2H-SiC (P63mc), (10-10) surface, 16.1 Å film, hydrogen-capped by HSE06@PBE → calculated energy band gap 3.52 eV; vs experiment: bulk SiC (2H, P63mc): band gap = 3.3 eV (indirect)
PtPdCo2Ge4 (#6) by MACE-MPA-0 (machine-learned potential) → ΔH_f -0.36 eV per atom
GeAsSe, neutral selenium on the germanium site (SeGe) (site 1 of 2) in a sheet, 24-site supercell by DFT (PBE) (remark: doubtful) → electron affinity 4.20 eV
LaAuAl3 (#107), substitutional indium impurity at the aluminum site (InAl) (4-fold site), 1 of 15 replaced by revPBE (remark: doubtful: it includes the strain energy of another functional's geometry) → ΔE_sub 0.55 eV
In3Ga3PAs5 (R3), neutral As vacancy (site 3 of 3), 24-atom cell, from the pure elements by DFT (PBEsol) → E_form 2.78 eV
In4PSb3 (#25), neutral antimony vacancy (VSb) (site 2 of 2), relative to the pure elements, supercell of 32 atoms by DFT (PBEsol) (remark: doubtful) → E_form 2.16 eV
Sn2SSe (Pmc21), sheet, 1 layer by r2SCAN meta-GGA (remark: doubtful: it includes the strain energy of another functional's geometry) → ΔH_f -0.39 eV per atom
ZrSn3S4Se4 (P3m1), Sb substituting for S (site 1 of 4), 1 in 12 by BLYP (remark: doubtful: the moment doesn't fit the electron count, so bands are partly filled on this k-mesh) → total spin magnetic moment of the cell 0.751 μ_B, largest single-site spin moment (m_max) 0.102 μ_B
Hf3GeO8 (#215), substitutional yttrium impurity at the hafnium site (YHf), 1 of 6 replaced by revPBE (remark: doubtful) → total spin magnetic moment of the cell 1 μ_B
tungsten mononitride (WN) (#186), neutral tungsten vacancy (VW), 36-site supercell by DFT (PBEsol) → N(E) within ~0.4 eV of E_F 0.582 states/eV per atom
Ca3MgSe4 (#221) by r2SCAN meta-GGA → density 3.829 g/cm³, avg. NN distance r_NN 2.922 Å, length of lattice vector a 5.845 Å, average bond length from Mg to its 6 closest atoms 2.922 Å, average bond length from Ca to its 6 closest atoms 2.922 Å
GeSb2Te4 (R-3m), (10-11) surface, 3.7 Å film by DFT (PBE) → work function 4.91 eV
KNaTeO3 (P3) by MACE-MPA-0 (machine-learned potential) → maximum zone-centre vibrational frequency of the computational cell 717.2 cm^-1
CoNiSnSi (P4mm) by DFT (PBE) → ΔH_f 0.02 eV per atom
Sn3Ge3H2, nanosheet, Cl substituted for the outermost H atoms by HSE06 hybrid DFT (remark: doubtful: the step to a band edge, which was taken from another method's bands, may not hold here) → work function 5.95 eV
CuPt-type Ga2AsSb, substitutional aluminum impurity at the gallium site (AlGa) (next to 3 As and 1 Sb), 1 of 14 replaced by DFT (PBEsol) → ΔE_sub -0.16 eV
InGa5PSb5 (#25), substitutional silicon impurity at the gallium site (SiGa) (site 1 of 5), 10% Si doping by r2SCAN0 → calculated highest occupied to lowest unoccupied eigenvalue gap 0.000 eV
MnAu (#221), substitutional copper impurity at the manganese site (CuMn), 1 of 16 replaced by DFT (PBEsol) (remark: not the ground state) → N(E) within ~0.4 eV of E_F 0.610 states/eV per atom, degree of spin polarisation around E_F -49.24 %, total spin magnetic moment of the cell 61.12 μ_B, largest single-site spin moment (m_max) 3.843 μ_B
titanium dioxide (TiO2) (#62), (010) facet, t_film = 3.8 Å by DFT (PBE) → avg. NN distance r_NN 1.823 Å, film thickness t from the outermost nuclear positions 2.351 Å, minimum interatomic distance 1.818 Å
InAlN2 (#156), (11-20) facet, t_film = 6.7 Å by HSE06@PBE → calculated direct band gap 2.073 eV; vs experiment: Al0.5In0.5N (alloy, wurtzite, P63mc): optical gap = 2.56 eV (film, sputtered on sapphire, degenerate n-type 10^20-10^21 cm-3, Burstein-Moss shifted)
Li2PdO2 (Immm), (010) surface, 7.6 Å film by revPBE (remark: doubtful: it includes the strain energy of another functional's geometry) → surface energy γ 0.53 J m-2
fcc copper, neutral nitrogen in an interstitial position (N_i), 27-site supercell by DFT (PBEsol) → N(E) within ~0.4 eV of E_F 0.310 states/eV per atom
β-NaFeO2-type zinc germanium nitride, (100) facet, t_film = 13.8 Å by GLLB-SC → calculated direct band gap 2.178 eV; vs experiment: bulk ZnGeN2 (Pna21): band gap = 3.42 eV (powder)
MgCNi3 (#166), substitutional nitrogen impurity at the carbon site (NC), 1 of 7 replaced by DFT (PBE) → ΔE_sub -0.20 eV